Within GGA-PBE, the (110) surface of Fe2CoNi (space group Pmmm) (4.1 Å film) is found to have a WF of 4.8 eV.
wurtzite AlSb was studied in r2SCAN meta-GGA, where its volume equals 30 Å³/atom. Measurements on AlSb (F-43m) find a volume of 28.86 Å³/atom (diffraction).
The (100) surface of Li2GeO3 (space group Cmc21) (4.8 Å film) was studied in GGA-PBEsol, where its electron affinity (EA) equals 2.2 eV.
Within RPBE+D3, a freestanding sheet of SnSTe is found to have a calculated Eg of 0.0 eV.
Within GGA-PBEsol, the (0001) alpha-quartz SiO₂ surface (space group P3₂21) (7.3 Å slab) is found to have an electron affinity (EA) of 4.9 eV. When SiO2 (amorphous) is measured, the electron affinity is 0.9 eV (298 K).
Within DFT-LDA, the (100) tetragonal ZrO₂ surface (5.4 Å slab) is found to have a surface energy σ of 2.0 J/m². Measurements on ZrO2 (tetragonal, P42/nmc) find a mean surface energy of 0.9 J/m² (powder, nanostructure, surface enthalpy, nanocrystalline, area from XRD crystallite size, oxide melt solution calorimetry).
Within GGA-PBEsol, neutral interstitial Cu in Ba₃AlAs₃ (space group Cmce) (28-atom supercell, referenced to the pure elements) is found to have a formation enthalpy of 1.0 eV.
A sheet of InGaSe2 (space group Cm) (1 layer) was studied in HSE06@PBE, where its calculated Eg equals 2.4 eV.
MgCuAl₂ (space group Cmcm) was studied in r2SCAN meta-GGA, where its a-axis length equals 3.994 Å, its lattice constant b equals 9.218 Å, its cell parameter along the c axis equals 7.028 Å, its ρ_calc equals 3.640 g/cm^3, its average nearest-neighbor distance ⟨dNN⟩ equals 2.519 Å and its minimum distance between any two atoms equals 2.484 Å. In the lab, it shows a = 4.012, b = 9.265, c = 7.124 Å (diffraction, on the paper's own axes).
Within WC, a substitutional Si impurity at the Al site in ZnAl (space group R-3m) (sublattice concentration 1/16) (remark: doubtful: it includes the strain energy of another functional's geometry) is found to have an energy of substitution of 0.5 eV.
Within GGA-PBEsol, the (100) Sr₂HfSnO₆ surface (space group I4/m) (11.4 Å slab) is found to have an electron affinity (EA) of 3.4 eV.
the (001) WPt surface (space group Pmma) (19.9 Å slab) was studied in rev-vdW-DF2, where its density of states N(E) averaged over approximately EF ± 0.2 eV equals 0.717 states/eV per atom.